Simulation summary

ordered CdAl0.5In1.5Se4 (space group R-3m) by PBEsol → atomic volume 25 Å3/atom
SrMnBi2 (space group I-4m2) by r2SCAN+rVV10 → atomic volume 30 Å3/atom [observed: SrMnBi2 (I4/mmm): volume 30.32 Å³/atom (diffraction)]
TiMoZrS3Se3 (space group R3) by r2SCAN+D3(BJ) → calculated band-gap energy 0.0 eV
MgCu2I4 (space group I-42m) by PBEsol → formation energy from the elements -0.7 eV/atom
Pb3Hg3S2Te4 (space group P3m1) by PBEsol → formation energy from the elements -0.1 eV/atom
CaCuAsF (space group P4/nmm), uniaxial [100] strain of -1% by HSE06 → calculated band-gap energy 0.0 eV
Rb2ZnGeSe4 (space group P4/nbm) by r2SCAN → calculated band-gap energy 1.7 eV
W2MoSe6 (space group P-6m2), under an applied pressure of 1 GPa by rev-vdW-DF2 → atomic volume 21 Å3/atom